Calculated properties

BaGa2P2O7 (R32) by SevenNet-l3i5 (machine-learned potential) (remark: doubtful: the cell's symmetry or starting geometry may have kept it from a lower structure) -> volume 17.7 Å³/atom
ErZr₂Ga₄ (I4/mmm) by GGA-PBEsol -> net magnetic moment 0.37 μB/atom
Na₂LiSbS₄ (I-4), I-4 ordered phase, 33% dissimilar pairs by GGA-PBEsol -> density 2.807 g/cm³, mean distance to the nearest neighbour 2.478 Å, lattice constant a 6.789 Å, lattice constant c 23.33 Å
β-bismuth trioxide, -0.5% isotropic strain within the (001) plane by r²SCAN -> volume 17.2 Å³/atom; vs measured: unstrained Bi2O3 (P-421c): volume = 16.91 Å³/atom (diffraction)